DFT results

Formula & Space group & Case & Theory & Remark & Average volume per atom [Å3/atom] & measured \\
\hline
ZrSi$_{5}$N$_{8}$ & #82 & - & PBE & - & 10.7 & - \\
CsRbBr2 & P4/mmm & - & SevenNet-l3i5+D3(BJ) (machine-learned potential) & - & 37.7 & - \\
tantalum titanium nitride TaTiN$_{2}$ & #8 & Imm2 chemical order, 62% hetero-pairs & PBE & - & 10.4 & - \\
ordered Sc$_{0.8}$Al$_{0.2}$N & #12 & - & PET-OMAD-S (machine-learned potential) & - & 10.6 & - \\
Zr-Mn-Sn compound ZrMnSn$_{2}$ & #25 & (010)-layered antiferromagnetic order & PBEsol & - & 20.1 & - \\
SrPbTi2O6 & P4/mmm & -1% biaxial strain in the (001) plane & MACE-MPA-0+D3(BJ) (machine-learned potential) & - & 12.0 & - \\
FeSi-type RuSi & #198 & - & PBEsol & - & 12.9 & - \\
V$_{2}$SrP$_{4}$O$_{14}$ & #2 & uniaxially strained by -1.5% along [010] & PET-OMat-S+D3(BJ) (machine-learned potential) & - & 12.5 & - \\
Zr$_{2}$MgN$_{3}$Br & #123 & - & BLYP & - & 15.2 & - \\
Ba2NiCrO6 & P4/mmm & - & PBEsol & - & 12.4 & - \\
cadmium telluride CdTe & #194 & - & PBEsol & - & 27.4 & CdTe (F-43m): volume = 34.01 Å³/atom (diffraction) \\
MnCrTi2O6 & R3 & - & PET-OMat-S (machine-learned potential) & not the ground state & 11.1 & - \\
TaNbW2C2N2 & Pmm2 & +3% biaxial strain in the (001) plane & MACE-MPA-0 (machine-learned potential) & - & 10.9 & - \\
barium titanium ruthenium oxide Ba$_{2}$TiRuO$_{6}$ & #123 & - & LDA & - & 12.1 & - \\
rubidium cadmium tin bromide Rb$_{2}$CdSnBr$_{6}$ & #123 & - & PET-OMat-S (machine-learned potential) & - & 37.7 & - \\
BC2N & Pmm2 & +1.5% uniaxial strain along [010] & LDA & - & 5.8 & - \\